compound	symmetry	case	functional	remark	result	measured
Cs₂VI₃F	Immm, #71	ε = +3% along [010], all other strain components zero	r2SCAN	-	maximum site-projected spin moment 2.465 μ_B; energy difference ΔE with respect to the unstrained lattice 4.063 meV per atom; stress along the uniaxial loading direction (positive for tension) 1.104 GPa	-
RbPCl3F	P1	-	HSE06	-	computed lowest direct bandgap 5.115 eV; G_VRH 1.60 GPa; Hill-averaged Young's modulus 4.34 GPa; Poisson's ratio from the Hill-averaged bulk and shear moduli 0.358; isotropic aggregate VP 1.859 km s⁻¹; vt (polycrystal) 0.875 km s⁻¹	-
K₃NaTe₄O₁₀	Pm, #6	-	PBEsol	-	minimum optical phonon frequency ω_min at the Γ point (imaginary modes negative) -105.3 cm-1; average ε∞ 3.137; n_avg (long-wavelength limit, mean over directions) 1.771	-
rubidium hydrosulfide	R3m, #160	-	optPBE-vdW	-	atomic volume 27 Å3/atom	-
Mg₂ScAl₃O₈ (magnesium scandium aluminum oxide)	R-3m, #166	-	LAK	doubtful: it includes the strain energy of another functional's geometry	formation energy per atom -3.3 eV atom⁻¹	-
Ba3SrTa2O9	P-3m1	+2% biaxial strain in the (0001) plane	r2SCAN	-	energy difference ΔE with respect to the unstrained lattice 7.482 meV per atom; average in-plane stress (σxx + σyy)/2 (tensile > 0) 3.852 GPa	-
KBiO₂ (potassium bismuth oxide)	C2/c, #15	+1% (010) biaxial strain	PBEsol	-	computed lowest direct bandgap 1.680 eV	-
6H-zinc sulfide	-	at 4.5 GPa	r2SCANh	-	atomic volume 19 Å3/atom	ZnS (8-layer polytype, P63mc) at ambient pressure: volume = 19.71 Å³/atom (diffraction)
Pt₃Au₅ intermetallic	R-3m, #166	-	optB88-vdW	-	atomic volume 17 Å3/atom	-
PdAg2F6	P-31m	-	r2SCAN	-	lattice parameter a 5.489 Å; c-axis lattice parameter 4.889 Å; density 5.678 g/cm3; average nearest-neighbor distance 2.043 Å	-
MgCuPdAu intermetallic	Pmmm, #47	-	LDA	-	N(E) within ~0.2 eV of EF 0.197 states/eV per atom; ⟨vF⟩ 8.176 10⁵ m/s	-
Ca₂CoPt₃ intermetallic	C2/m, #12	-	PBEsol+DMFT	-	largest screened d-shell local moment in the paramagnetic phase 0.786 μ_B; largest equal-time local magnetic moment of any d shell 1.571 μ_B; quasiparticle mass enhancement 1.714	-
CaNi4O8	R-3m	-1% uniaxial strain along [0001]	PBEsol	-	computed band-gap energy 0.0 eV	-
RbMg₂BO₃Br₂	R32, #155	-	LDA	-	atomic volume 23 Å3/atom	-
In₇N₃Sb₄	R3, #146	at 2 GPa	PBEsol	-	minimum optical phonon frequency ω_min at the Γ point (imaginary modes negative) 36.58 cm-1	-
Cs3AgTe	P63/m	-1.5% uniaxial strain along [0001]	WC	doubtful	N(E) within ~0.2 eV of EF 0.347 states/eV per atom	-